Compound	Space group	System	Method	Remark	Result	experiment
NiBe3	Pm-3m	-	r²SCAN	-	electronic density of states near the Fermi level (within about 0.2 eV) 0.300 states/eV per atom; average band velocity magnitude at EF 8.749 10⁵ m/s	-
LaLuO3	#194	at p = 4 GPa	PBE0@PBE	-	theoretical band gap 5.7 eV	LaLuO3 (perovskite, Pnma) at ambient pressure: optical gap = 5.6 eV
InSe	-	two-dimensional (2D) nanosheet, uniaxial ε = +2% along the shortest lattice translation	PBE	-	electron effective mass 0.38 m0	-
MoSi2-type Hf2Cu	-	+1.6% isotropic strain within the (001) plane	SevenNet-l3i5 (machine-learned potential)	without LO-TO splitting	highest optical phonon frequency at Γ 148 1/cm	-
TaNb2V2N5	R3m	at 4 GPa	PBE	-	unit-cell edge length a 3.033 Å; c-axis lattice parameter 37.22 Å; calculated density 9.051 g/cm3; mean NN distance 2.131 Å	-
SnGeO2	Cmc21	-	rev-vdW-DF2	-	theoretical lowest direct bandgap 2.150 eV	-
K2MgPbO4	#216	-	HSE06@PBE	-	theoretical band gap 2.7 eV	-
Hf2ZrO6	#139	at p = 8 GPa	r²SCAN	doubtful	harmonic mean of the directional hole effective masses 0.705 m0	-
MnNiO2	#123	-	PBE	-	electronic density of states near the Fermi level (within about 0.2 eV) 0.572 states/eV per atom; average band velocity magnitude at EF 2.895 10⁵ m/s; spin polarization around the Fermi energy -38.89 %; maximum spin magnetic moment on a single atom 4.140 Bohr magnetons	-
Cu3AsSe4	I-42m	+1.5% biaxial strain in the (100) plane, other dimensions held	PBE	-	theoretical band gap 0.0 eV	unstrained Cu3AsSe4 (I-42m): band gap = 0.88 eV (298 K)
α-Sn	#227	-	SCAN	-	mean atomic volume 35 Å³/atom	volume = 34.19 Å³/atom (diffraction)
AlW7	Cmmm	-	GFN1-xTB (tight binding)	-	polycrystalline shear modulus in the Voigt-Reuss-Hill approximation 78.31 GPa; VRH Young's modulus 210.3 GPa; Poisson's ratio (Hill) 0.343; polycrystalline longitudinal elastic wave velocity vl 4.495 km s⁻¹; transverse sound velocity vt of the polycrystalline aggregate 2.198 km s⁻¹; Debye temperature ΘD from the average sound velocity 286.9 K	-